rhombohedral CdGeN2 (space group R-3m); hybrid DFT (HSE06) (remark: doubtful); computed E_g^dir: 0.375 eV
CdGa2SiAs4 (space group I-42m); hybrid DFT (HSE06); computed E_g^dir: 1.154 eV; m_h* (harmonic average over directions): 0.152 m_e
Li3BN2 (space group P42/mnm), at 5 GPa; DFT (LDA); computed E_g^dir: 3.968 eV
monoclinic Sn2Pb2S2TeSe (space group Pm), +2.4% uniaxial strain along [100]; GLLB-SC; computed E_g^dir: 1.486 eV
rock-salt GaN (space group Fm-3m), +1.5% biaxial strain in the (110) plane; hybrid DFT (HSE06); computed E_g^dir: 3.778 eV; elastic strain energy: 7.423 meV/atom; mean in-plane stress (negative in compression): 8.312 GPa [lab value: unstrained GaN (wurtzite, P63mc): band gap 3.51 eV (2 K)]
hexagonal C6N6O3 (space group P63/m), at 4 GPa; DD-r²SCANH; computed E_g^dir: 4.220 eV
Lu2InGaN4 (space group Amm2); HSE12s+SOC; computed E_g^dir: 2.567 eV; m_h* (harmonic average over directions): 0.972 m_e; Voigt–Reuss–Hill shear modulus: 48.99 GPa; E_Hill: 132.1 GPa; Hill-averaged Poisson ratio: 0.348; longitudinal wave velocity of the polycrystalline aggregate: 5.075 km/s
Ba2AuAs (space group R-3m); DFT (r2SCAN); computed E_g^dir: 0.810 eV